Simulation summary

- tetragonal Hf2RhAu3 (P4mm), -1% uniaxial deformation along [110]: HISS mean atomic volume 17.6 Å³ per atom
- stannite-type Cu2HgSnSe4, +1% uniaxial deformation along [110]: HISS mean atomic volume 24.6 Å³ per atom [expt.: unstrained Cu2HgSnSe4 (I-42m): volume 24.25 Å³/atom (diffraction)]
- HfSiO4 (I41/amd): DFT-LDA mean atomic volume 10.5 Å³ per atom [expt.: volume 10.73 Å³/atom (diffraction)]
- NiAs-type ScTe (P63/mmc): PET-OMAD-S (machine-learned potential) mean atomic volume 24.5 Å³ per atom